Simulation summary

monoclinic CdCaB8O14 [#6] was studied in r²SCAN, where its V/N equals 8 Å3/atom. tetragonal PdSi3P4 [#121] was studied in r²SCAN, of the electrons alone, at long wavelengths, where its n_max − n_min equals 0.189 and its refractive index equals 4.045. orthorhombic SnNbTa [#63] (element: Sn) was studied in PBEsol, harmonic, where its DFT-PBEsol per-axis ⟨u²⟩^(1/2) of Sn at T = 298 K equals 0.067 Å. Within a learned potential, harmonic, on a structure that the potential relaxed and DFT didn't, rhombohedral La2LiSbO6 [#148] is found to have a minimum optical mode frequency at Γ from a machine-learning force field (MLFF, imaginary modes negative) of 10 cm^-1, an ω_max(Γ) (MLIP, no LO-TO splitting) of 708 cm^-1, a lowest vibrational wavenumber among modes that double the unit cell (machine-learned force field, negative when imaginary) of 51 cm^-1, a wavenumber of the largest imaginary mode from a machine-learned force field (written as negative, 0 if absent) of 0 cm^-1, a highest phonon frequency from a machine-learned interatomic potential of 711 cm^-1 and an average vibrational frequency calculated with a machine-learned force field of 336 cm^-1. In the lab, ZnF2 (P42/mnm) shows a band gap of 7.0 eV. tetragonal zinc(II) fluoride (ZnF2) [#87] was studied in HSE, where its calculated bandgap energy equals 6.5 eV. AlTeBr [P63mc] was studied in r²SCAN+rVV10, where its formation energy per atom equals -0.9 eV/atom. monoclinic SnBaS2 [#14] was studied in r²SCAN+rVV10, where its formation energy per atom equals -1.5 eV/atom. Within DFT-LDA, wurtzite AlN [P63mc] is found to have a TDDFT absorption depth at 30.4 nm of 37.2 nm, a TDDFT absorption depth at 58.4 nm of 13.8 nm, a TDDFT reflectance at 30.4 nm of 0.75 % and a TDDFT reflectance at 58.4 nm of 20.4 %. trigonal Re2WRb4O12 [#164] was studied in r²SCAN (remark: without LO-TO splitting), where its highest optical phonon frequency at Γ equals 1009 cm^-1. La3Sn [Pm-3m] was studied in r²SCAN+rVV10, where its magnetic moment equals 0.0 μB/atom. In the lab, IrTe (P63/mmc) shows a volume of 18.09 Å³/atom (diffraction). hexagonal IrTe [#194] (spin-paired calculation) was studied in r²SCAN+rVV10, where its V/N equals 20 Å3/atom. Within r²SCAN+rVV10, from the optical spectrum, LiSrBi2Br [Cmcm] is found to have a plasma frequency of the conduction electrons of 5.69 eV. Within r²SCAN+rVV10, tetragonal GaAgSiTe4 [#82] is found to have a calculated min. direct gap of 1.73 eV. Within a learned potential, Reuss's bound at 300 K, on a structure that the potential relaxed and DFT didn't, tetragonal GaZn2Ir5B2 [#127] is found to have a bulk modulus in the Reuss approximation at room temperature computed with a machine-learned force field of 242.2 GPa. trigonal La2AsI2 [#164] was studied in r²SCAN+rVV10, where its formation energy per atom equals -1.8 eV/atom. trigonal Zr2N2Se [#164] was studied in HSE06+D3, where its formation energy per atom equals -1.9 eV/atom.